Simulation summary

r2SCAN meta-GGA run on VIr3 (Pm-3m), (111) surface, 6.6 Å film finished: surface energy σ = 2.77 J/m2
PBE+D3(BJ) run on trigonal TaSeS (P3m1, No. 156) finished: atomic volume = 19.8 Å³/atom
DFT (PBE) run on BiSbSeTe2, Zn_Sb center in a sheet, 25% Zn (remark: doubtful: the moment doesn't fit the electron count, so bands are partly filled on this k-mesh) finished: calculated widest DOS gap near the Fermi level EF = 0.770 eV, calculated energy of the lowest unoccupied state relative to the highest occupied state = 0.000 eV
PET-MAD-S 1.6 (machine-learned potential) run on monoclinic Ti5C2N3 (C2/m, No. 12) finished: bulk modulus B0 = 265 GPa
DFT-LDA run on orthorhombic BN (Fmm2, No. 42) finished: calculated direct band gap = 4.368 eV; vs expt.: BN (hexagonal (h-BN), P63/mmc): smallest direct gap 6.45 eV (film, doped, 300 K, photocurrent excitation spectroscopy)
vdW-DF-cx run on MgCd2Zn3O6 (C222), neutral Mg-on-Zn antisite (site 2 of 2), 24-atom cell finished: calculated widest DOS gap near the Fermi level EF = 0.652 eV, calculated energy of the lowest unoccupied state relative to the highest occupied state = 0.652 eV
r2SCAN meta-GGA run on In4GaAs5 (Imm2) finished: atomic volume = 27.3 Å³/atom
SevenNet-l3i5 (machine-learned potential) run on Al2PSb (Cm) finished: elastic tensor component C44 = 25.84 GPa